First-principles data

* orthorhombic Ba2ScGaO5 [Imma, no. 74]: PBEsol theoretical density 5.78 g/cm^3
* ErIr3B2 [P6/mmm]: r²SCAN theoretical density 16.00 g/cm^3, formation energy with respect to competing phases 4 meV atom⁻¹, density of states at the Fermi level 0.30 per eV per atom [expt.: ErIr3B2 (C2/m): density = 16.16 g/cm³ (calculated from unit cell, X-ray diffraction)]
* ZrOs2 [P63/mmc], (10-10) surface: PBE surface energy per unit area 2.75 J m⁻²
* ThPoO4 [P4/mmm]: r²SCAN theoretical density 9.91 g/cm^3, formation energy with respect to competing phases 64 meV atom⁻¹, cohesive energy 5.80 eV per atom
* orthorhombic BaLaSnS [Cmcm, no. 63]: r²SCAN enthalpy of formation -1.65 eV per atom
* α-beryllium sulfate: DD-r²SCANH theoretical E_gap 12.05 eV
* hexagonal ThAg2 [P6/mmm, no. 191]: PBE theoretical density 10.67 g/cm^3, cohesive energy 3.96 eV per atom, density of states at the Fermi level 0.53 per eV per atom
* Gd3YO6 [R-3]: r²SCAN theoretical density 7.00 g/cm^3, formation energy with respect to competing phases 15 meV atom⁻¹, cohesive energy 7.07 eV per atom
* hexagonal Ta2NbC3 [P63/mmc, no. 194]: r²SCAN net magnetic moment μ 0.00 μ_B/atom
* Th2Rh2Pb [P4/mbm], (201) surface: RPBE (remark: on (201), nearest to Rh and Th) E_a(N2(g) dissociative adsorption, RPBE) 1.02 eV, RPBE energy of the N2 dissociation transition state relative to the gas-phase molecule and clean surface 1.02 eV
* orthorhombic LaPd2Si(110) [Pnma, no. 62]: r²SCAN work function Φ 3.30 eV
* MnNi6Al [Fm-3m]: r²SCAN net magnetic moment μ 0.78 μ_B/atom [expt.: MnNi6Al (alloy, Pm-3m): saturation moment per atom = 0.4662 μB (vibrating sample magnetometer down to 4.2 K)]